Simulation summary

B3GaN4 (P3m1)
functional: HISS
cell volume per atom: 7.0 Å³ per atom

orthorhombic SnHf2 (Cmmm)
functional: HSE06
cell volume per atom: 21.6 Å³ per atom

tetragonal CuMoTi (P4/nmm), +0.75% equibiaxial strain in (100)
functional: EAM (force field)
cell volume per atom: 15.3 Å³ per atom

monoclinic ordered Ca2Ta0.5Nb0.5N3 (C2)
functional: mBEEF
cell volume per atom: 13.2 Å³ per atom

trigonal ordered In0.5Al0.5P (P3m1), -1.5% equibiaxial strain in (0001)
functional: GFN1-xTB (tight binding)
cell volume per atom: 23.3 Å³ per atom

tetragonal SnGe2 (I4_1/amd)
functional: r2SCAN
cell volume per atom: 26.8 Å³ per atom

cassiterite (SnO2)
functional: PBEsol
cell volume per atom: 12.2 Å³ per atom
experiment: volume = 11.92 Å³/atom (diffraction)

monoclinic Cu3AsTe2Se2 (C2), [001] axis strained uniaxially by +2%
functional: HSE06
cell volume per atom: 24.2 Å³ per atom

monoclinic WAlN3 (P2_1/m)
functional: r2SCAN
cell volume per atom: 13.0 Å³ per atom

tetragonal CuNiZr4 (I422)
functional: r2SCAN
cell volume per atom: 18.6 Å³ per atom

monoclinic Zn2SrCs2SeS3 (Cm)
functional: r2SCAN
cell volume per atom: 29.0 Å³ per atom

rhombohedral ZrS2 (R-3m)
functional: vdW-DF
cell volume per atom: 25.2 Å³ per atom

monoclinic SrBaAsSbO6 (Cm)
functional: r2SCAN
cell volume per atom: 14.4 Å³ per atom

ScZn3GaSe6 (R3m)
functional: LDA
cell volume per atom: 22.5 Å³ per atom

HfTiSe4 (P2/m), at 2 GPa
functional: rVV10
cell volume per atom: 23.0 Å³ per atom

trigonal Ti3SbGa2N2 (P3m1)
functional: HSE06
cell volume per atom: 15.6 Å³ per atom

hexagonal LiNa2Sb (P6_3/mmc)
functional: mBEEF
cell volume per atom: 25.0 Å³ per atom

triclinic SnGe2Si2C (P1)
functional: r2SCAN
cell volume per atom: 19.2 Å³ per atom

orthorhombic PdNiV4 (Cmmm), +1.5% equibiaxial strain in (001)
functional: SevenNet-l3i5 (machine-learned potential)
cell volume per atom: 13.4 Å³ per atom

monoclinic BiRb2SbO4 (C2), [100] axis strained uniaxially by +1.5%
functional: r2SCAN
cell volume per atom: 21.2 Å³ per atom

tetragonal B2PAs (I-42d), -0.8% equibiaxial strain in (100)
functional: r2SCAN
cell volume per atom: 12.5 Å³ per atom

CuAlS2 (P63/mmc)
functional: GAM
cell volume per atom: 19.0 Å³ per atom
experiment: CuAlS2 (I-42d): volume = 18.57 Å³/atom (diffraction)

tetragonal PbBe2SiP4 (I-4)
functional: PET-OMat-S (machine-learned potential)
cell volume per atom: 18.9 Å³ per atom

orthorhombic ordered Ga0.5Al0.5N (Pmmn), P = 8 GPa
functional: r2SCAN
cell volume per atom: 8.6 Å³ per atom